When unstrained Al2O3 (θ, C2/m) is measured, the band gap is 7.4 eV.
Q: What does PBE give for theta-Al2O3 (C2/m) (-4.5% biaxial strain in the (001) plane, other dimensions held)?
A: The calculated band gap is 5.49 eV.

Task: estimate the PBE result for LaBiGa2O6 (R3) (remark: without LO-TO splitting).
Answer: highest zone-center phonon frequency 646 cm⁻¹

Task: estimate the r²SCAN+rVV10 result for MoSi7C8 (R3m) (at 4 gigapascals).
Answer: calculated band gap 0.00 eV

In experiments on BN (hexagonal layered, P63/mmc), the smallest direct gap is 6.36 eV (film, 300 K, photocurrent excitation spectroscopy).
Q: What does HSE06@PBE give for w-BN (biaxially strained by +1.6% in the (11-20) plane, cell otherwise fixed)?
A: The calculated smallest direct gap is 9.755 eV.

Q: What does PBEsol give for a sheet of HfSSe?
A: The lowest optical phonon at the zone centre (negative if imaginary) is 108.4 cm⁻¹.

Task: estimate the PBE result for BiTiO3 (R-3c).
Answer: density of states within about 0.2 eV of the Fermi level 0.530 states/eV per atom

Task: estimate the optB86b-vdW result for Cd2OS (P3m1) (+3.6% (0001) biaxial strain).
Answer: energy relative to the unstrained cell 14.41 meV/atom and mean in-plane stress, positive in tension 3.018 GPa

Q: What does r²SCAN give for HfWO4 (Pc)?
A: The density of states within about 0.4 eV of the Fermi level is 0.342 states/eV per atom.

Q: What does PET-OMat-S (machine-learned potential) give for ordered NiSi0.25Ge0.75 (Pmn21)?
A: The volume is 13.3 Å³ per atom.

Task: estimate the PBEsol result for TaNb5C3N3 (Cm).
Answer: formation energy -0.92 eV per atom

Q: What does PBE give for BaPbZr2O6 (Pmm2) (remark: doubtful)?
A: The hole mass (harmonic mean over directions) is 1.751 m_e.

Q: What does PW91 give for Hf2S (P63/mmc) (+0.75% (11-20) biaxial strain)?
A: The calculated band gap is 0.00 eV.

Q: What does Vashishta (force field) give for low cristobalite (SiO2) (-1.5% strain along [001], no Poisson relaxation)?
A: The energy relative to the unstrained cell is 0.262 meV/atom and the uniaxial stress, positive in tension is -0.405 GPa.

In the lab, unstrained InAs (F-43m) shows a density of 5.66 g/cm³ (300 K).
Task: estimate the PBE result for zinc-blende InAs (F-43m) (+2% biaxial strain in the (001) plane).
Answer: density 5.263 g/cm³, mean distance to the nearest neighbour 2.690 Å, shortest distance from In to its first shell of neighbours 2.690 Å, longest distance from In to its first shell of neighbours 2.690 Å and strain normal to the (001) plane -2.179 %

Task: estimate the PBE result for rock-salt ScS (Fm-3m).
Answer: density of states within about 0.2 eV of the Fermi level 0.544 states/eV per atom, mean Fermi velocity 7.109 10⁵ m/s, shear modulus (Hill average) 52.71 GPa, Young's modulus (Hill average) 134.6 GPa, elastic constant C11 238.4 GPa and elastic constant C12 31.36 GPa

Q: What does MS2 give for NbZrSnO6 (P3m1) (same cell size and shape as NbZrTiO6)?
A: The density of states within about 0.2 eV of the Fermi level is 0.535 states/eV per atom.